Calculated properties

LaOBr (lanthanum oxybromide) in P4/nmm / Boltzmann equation in r2SCAN / Wigner coherence term as a fraction of the total lattice thermal conductivity at 300 K (r2SCAN, Boltzmann transport): 2.62 % / ratio of the largest to the smallest principal lattice thermal conductivity at 300 K in r2SCAN with van der Waals interactions: 3.66 / smallest principal value of the lattice thermal conductivity tensor at 300 K from r²SCAN with van der Waals interactions: 1.81 W/(m·K) / mean relative phonon linewidth at 300 K (dispersion-corrected r2SCAN): 1.94 % / average lattice thermal conductivity at 300 K (r2SCAN, dispersion-corrected for layered and chain structures): 5.02 W/(m·K)
crednerite (CuMnO$_{2}$) / Boltzmann equation in r2SCAN / Wigner coherence term as a fraction of the total lattice thermal conductivity at 300 K (r2SCAN, Boltzmann transport): 0.55 % / mean phonon Γ/ω (r2SCAN, 300 K): 1.9 %
MgZn3Se4 in P-43m / Boltzmann equation in r2SCAN / Wigner coherence term as a fraction of the total lattice thermal conductivity at 300 K (r2SCAN, Boltzmann transport): 1.57 % / max/min LTC anisotropy at 300 K (DFT-r2SCAN + BTE): 1.00 / r2SCAN BTE phonon thermal conductivity κ$_{ph}$ in the direction of poorest heat conduction at 300 K: 13.24 W/(m·K) / mean relative phonon linewidth at 300 K (BTE, r2SCAN): 0.78 % / average lattice thermal conductivity at 300 K (r2SCAN): 13.2 W/(m·K)
stannite-type CuZn$_{2}$InS$_{4}$ / Boltzmann equation in r2SCAN+rVV10 / Wigner coherence term as a fraction of the total lattice thermal conductivity at 300 K (r2SCAN, Boltzmann transport): 1.26 % / max/min LTC anisotropy at 300 K (DFT-r2SCAN + BTE): 1.03 / r2SCAN BTE phonon thermal conductivity κ$_{ph}$ in the direction of poorest heat conduction at 300 K: 14.15 W/(m·K) / mean relative phonon linewidth at 300 K (BTE, r2SCAN): 1.26 % / directionally averaged lattice thermal conductivity κ$_{L}$ at 300 K from the r2SCAN phonon BTE: 14.42 W/(m·K)
Bi$_{2}$SeS$_{2}$ in R$\bar{3}$m / Boltzmann equation in r2SCAN+rVV10 / Wigner coherence term as a fraction of the total lattice thermal conductivity at 300 K (r2SCAN, Boltzmann transport): 6.01 % / max/min LTC anisotropy at 300 K (DFT-r2SCAN + BTE): 3.33 / r2SCAN BTE phonon thermal conductivity κ$_{ph}$ in the direction of poorest heat conduction at 300 K: 0.94 W/(m·K) / mean relative phonon linewidth at 300 K (BTE, r2SCAN): 3.50 % / directionally averaged lattice thermal conductivity κ$_{L}$ at 300 K from the r2SCAN phonon BTE: 2.39 W/(m·K); vs expt.: Bi2SeS2 (Pnma): thermal conductivity = 0.72 W/(m K) (polycrystal, 98% dense, 295 K, less the electrons' part, laser flash)
La2CrO6 in C2/c / Boltzmann equation in r2SCAN / Wigner coherence term as a fraction of the total lattice thermal conductivity at 300 K (r2SCAN, Boltzmann transport): 18.49 % / max/min LTC anisotropy at 300 K (DFT-r2SCAN + BTE): 1.89 / r2SCAN BTE phonon thermal conductivity κ$_{ph}$ in the direction of poorest heat conduction at 300 K: 1.39 W/(m·K) / mean relative phonon linewidth at 300 K (BTE, r2SCAN): 3.92 % / directionally averaged lattice thermal conductivity κ$_{L}$ at 300 K from the r2SCAN phonon BTE: 2.09 W/(m·K) / average lattice thermal conductivity at 300 K for a grain size of 20 nm (r2SCAN): 1.42 W/(m·K)
CuGa3As2Te2 in P-4m2 / Boltzmann equation in r2SCAN+rVV10 / Wigner coherence term as a fraction of the total lattice thermal conductivity at 300 K (r2SCAN, Boltzmann transport): 0.49 % / max/min LTC anisotropy at 300 K (DFT-r2SCAN + BTE): 1.60 / r2SCAN BTE phonon thermal conductivity κ$_{ph}$ in the direction of poorest heat conduction at 300 K: 9.76 W/(m·K) / mean relative phonon linewidth at 300 K (dispersion-corrected r2SCAN): 0.8 % / directionally averaged lattice thermal conductivity κ$_{L}$ at 300 K from the r2SCAN phonon BTE: 13.63 W/(m·K)
BiScS3 in P21/m / Boltzmann equation in r2SCAN+D4 / Wigner coherence term as a fraction of the total lattice thermal conductivity at 300 K (r2SCAN, Boltzmann transport): 3.40 % / directionally averaged lattice thermal conductivity κ$_{L}$ at 300 K from the r2SCAN phonon BTE: 4.46 W/(m·K) / mean relative phonon linewidth at 300 K (dispersion-corrected r2SCAN): 1.9 % / r2SCAN BTE phonon thermal conductivity κ$_{ph}$ in the direction of poorest heat conduction at 300 K: 1.24 W/(m·K) / ratio of the largest to the smallest principal lattice thermal conductivity at 300 K in r2SCAN with van der Waals interactions: 5.52
LiCaN in Pnma / Boltzmann equation in r2SCAN / Wigner coherence term as a fraction of the total lattice thermal conductivity at 300 K (r2SCAN, Boltzmann transport): 5.00 % / max/min LTC anisotropy at 300 K (DFT-r2SCAN + BTE): 1.72 / r2SCAN BTE phonon thermal conductivity κ$_{ph}$ in the direction of poorest heat conduction at 300 K: 6.91 W/(m·K) / mean relative phonon linewidth at 300 K (BTE, r2SCAN): 2.00 % / directionally averaged lattice thermal conductivity κ$_{L}$ at 300 K from the r2SCAN phonon BTE: 9.00 W/(m·K)
Sr2Sn in Pnma / Boltzmann equation in r2SCAN / Wigner coherence term as a fraction of the total lattice thermal conductivity at 300 K (r2SCAN, Boltzmann transport): 12.00 % / max/min LTC anisotropy at 300 K (DFT-r2SCAN + BTE): 1.06 / r2SCAN BTE phonon thermal conductivity κ$_{ph}$ in the direction of poorest heat conduction at 300 K: 1.02 W/(m·K) / mean relative phonon linewidth at 300 K (BTE, r2SCAN): 2.00 % / directionally averaged lattice thermal conductivity κ$_{L}$ at 300 K from the r2SCAN phonon BTE: 1.06 W/(m·K)
AsPO$_{5}$ in P2$_{1}$2$_{1}$2$_{1}$ / Boltzmann equation in r2SCAN / Wigner coherence term as a fraction of the total lattice thermal conductivity at 300 K (r2SCAN, Boltzmann transport): 3.44 % / max/min LTC anisotropy at 300 K (DFT-r2SCAN + BTE): 2.93 / r2SCAN BTE phonon thermal conductivity κ$_{ph}$ in the direction of poorest heat conduction at 300 K: 5.48 W/(m·K) / mean relative phonon linewidth at 300 K (BTE, r2SCAN): 0.96 % / average lattice thermal conductivity at 300 K (r2SCAN): 9.71 W/(m·K)
Ba$_{2}$ZnSe$_{3}$ in Pnma / Boltzmann equation in r2SCAN+rVV10 / Wigner coherence term as a fraction of the total lattice thermal conductivity at 300 K (r2SCAN, Boltzmann transport): 9.93 % / max/min LTC anisotropy at 300 K (DFT-r2SCAN + BTE): 1.79 / r2SCAN BTE phonon thermal conductivity κ$_{ph}$ in the direction of poorest heat conduction at 300 K: 1.20 W/(m·K) / mean relative phonon linewidth at 300 K (BTE, r2SCAN): 1.72 % / directionally averaged lattice thermal conductivity κ$_{L}$ at 300 K from the r2SCAN phonon BTE: 1.52 W/(m·K)
K$_{2}$Te$_{2}$ (potassium ditelluride) in P6$_{3}$/mmc / Boltzmann equation in r2SCAN / Wigner coherence term as a fraction of the total lattice thermal conductivity at 300 K (r2SCAN, Boltzmann transport): 11.67 % / max/min LTC anisotropy at 300 K (DFT-r2SCAN + BTE): 1.59 / r2SCAN BTE phonon thermal conductivity κ$_{ph}$ in the direction of poorest heat conduction at 300 K: 0.40 W/(m·K) / mean relative phonon linewidth at 300 K (BTE, r2SCAN): 7.10 % / average lattice thermal conductivity at 300 K (r2SCAN): 0.56 W/(m·K)
MgZn$_{2}$S$_{3}$ in Imm2 / Boltzmann equation in r2SCAN+rVV10 / Wigner coherence term as a fraction of the total lattice thermal conductivity at 300 K (r2SCAN, Boltzmann transport): 0.73 % / mean relative phonon linewidth at 300 K (BTE, r2SCAN): 1.39 %
LiNbO3-type ZnSnO3 in R3c / Boltzmann equation in r2SCAN / Wigner coherence term as a fraction of the total lattice thermal conductivity at 300 K (r2SCAN, Boltzmann transport): 5.09 % / max/min LTC anisotropy at 300 K (DFT-r2SCAN + BTE): 1.14 / lattice thermal conductivity along the least conductive direction at 300 K (r2SCAN): 7.70 W/(m·K) / mean relative phonon linewidth at 300 K (BTE, r2SCAN): 2.31 % / directionally averaged lattice thermal conductivity κ$_{L}$ at 300 K from the r2SCAN phonon BTE: 8.06 W/(m·K)
CaMgS$_{2}$ in R$\bar{3}$m / Boltzmann equation in r2SCAN / Wigner coherence term as a fraction of the total lattice thermal conductivity at 300 K (r2SCAN, Boltzmann transport): 2.75 % / max/min LTC anisotropy at 300 K (DFT-r2SCAN + BTE): 1.17 / r2SCAN BTE phonon thermal conductivity κ$_{ph}$ in the direction of poorest heat conduction at 300 K: 8.93 W/(m·K) / mean relative phonon linewidth at 300 K (BTE, r2SCAN): 1.33 % / average lattice thermal conductivity at 300 K (r2SCAN): 9.44 W/(m·K)
TeSeBr in P$\bar{1}$ / Boltzmann equation in r2SCAN+rVV10 / Wigner coherence term as a fraction of the total lattice thermal conductivity at 300 K (r2SCAN, Boltzmann transport): 9.19 % / mean relative phonon linewidth at 300 K (BTE, r2SCAN): 4.46 %
TlY$_{3}$O$_{6}$ in R$\bar{3}$ / Boltzmann equation in r2SCAN / Wigner coherence term as a fraction of the total lattice thermal conductivity at 300 K (r2SCAN, Boltzmann transport): 7.05 % / max/min LTC anisotropy at 300 K (DFT-r2SCAN + BTE): 1.09 / r2SCAN BTE phonon thermal conductivity κ$_{ph}$ in the direction of poorest heat conduction at 300 K: 6.65 W/(m·K) / mean relative phonon linewidth at 300 K (BTE, r2SCAN): 1.87 % / directionally averaged lattice thermal conductivity κ$_{L}$ at 300 K from the r2SCAN phonon BTE: 7.06 W/(m·K) / average lattice thermal conductivity at 300 K for a grain size of 20 nm (r2SCAN): 2.53 W/(m·K)
monoclinic Cu$_{2}$SiS$_{3}$ in Cc / Boltzmann equation in r2SCAN / Wigner coherence term as a fraction of the total lattice thermal conductivity at 300 K (r2SCAN, Boltzmann transport): 3.42 % / max/min LTC anisotropy at 300 K (DFT-r2SCAN + BTE): 1.20 / r2SCAN BTE phonon thermal conductivity κ$_{ph}$ in the direction of poorest heat conduction at 300 K: 4.23 W/(m·K) / mean relative phonon linewidth at 300 K (BTE, r2SCAN): 3.80 % / directionally averaged lattice thermal conductivity κ$_{L}$ at 300 K from the r2SCAN phonon BTE: 4.54 W/(m·K); vs expt.: thermal conductivity = 1.2 W/(m K) (low-temperature allotrope, polycrystal, 298 K)
NbBr$_{2}$Cl$_{2}$ in Immm / Boltzmann equation in r2SCAN+rVV10 / Wigner coherence term as a fraction of the total lattice thermal conductivity at 300 K (r2SCAN, Boltzmann transport): 5.85 % / max/min LTC anisotropy at 300 K (DFT-r2SCAN + BTE): 8.87 / r2SCAN BTE phonon thermal conductivity κ$_{ph}$ in the direction of poorest heat conduction at 300 K: 0.53 W/(m·K) / mean relative phonon linewidth at 300 K (BTE, r2SCAN): 2.24 % / r²SCAN+rVV10 κ$_{l}$,avg at T = 300 K: 1.98 W/(m·K)
Sc$_{6}$WO$_{12}$ in R$\bar{3}$ / Boltzmann equation in r2SCAN / Wigner coherence term as a fraction of the total lattice thermal conductivity at 300 K (r2SCAN, Boltzmann transport): 14.00 % / max/min LTC anisotropy at 300 K (DFT-r2SCAN + BTE): 1.33 / r2SCAN BTE phonon thermal conductivity κ$_{ph}$ in the direction of poorest heat conduction at 300 K: 5.33 W/(m·K) / mean relative phonon linewidth at 300 K (BTE, r2SCAN): 2.60 % / average lattice thermal conductivity at 300 K (r2SCAN): 5.92 W/(m·K)
Sr$_{2}$HfO$_{4}$ in P4$_{2}$/ncm / Boltzmann equation in r2SCAN / Wigner coherence term as a fraction of the total lattice thermal conductivity at 300 K (r2SCAN, Boltzmann transport): 27.50 % / max/min LTC anisotropy at 300 K (DFT-r2SCAN + BTE): 1.80 / lattice thermal conductivity along the least conductive direction at 300 K (r2SCAN): 1.53 W/(m·K) / mean relative phonon linewidth at 300 K (BTE, r2SCAN): 4.76 % / directionally averaged lattice thermal conductivity κ$_{L}$ at 300 K from the r2SCAN phonon BTE: 2.35 W/(m·K)
LaAgOSe in P4/nmm / Boltzmann equation in r2SCAN / Wigner coherence term as a fraction of the total lattice thermal conductivity at 300 K (r2SCAN, Boltzmann transport): 8.77 % / max/min LTC anisotropy at 300 K (DFT-r2SCAN + BTE): 3.80 / r2SCAN BTE phonon thermal conductivity κ$_{ph}$ in the direction of poorest heat conduction at 300 K: 0.61 W/(m·K) / mean relative phonon linewidth at 300 K (BTE, r2SCAN): 7.23 % / average lattice thermal conductivity at 300 K (r2SCAN): 1.76 W/(m·K)
pyrite-type CdS$_{2}$ / Boltzmann equation in r2SCAN / Wigner coherence term as a fraction of the total lattice thermal conductivity at 300 K (r2SCAN, Boltzmann transport): 6.59 % / max/min LTC anisotropy at 300 K (DFT-r2SCAN + BTE): 1.00 / r2SCAN BTE phonon thermal conductivity κ$_{ph}$ in the direction of poorest heat conduction at 300 K: 2.84 W/(m·K) / mean relative phonon linewidth at 300 K (BTE, r2SCAN): 4.65 % / directionally averaged lattice thermal conductivity κ$_{L}$ at 300 K from the r2SCAN phonon BTE: 2.84 W/(m·K)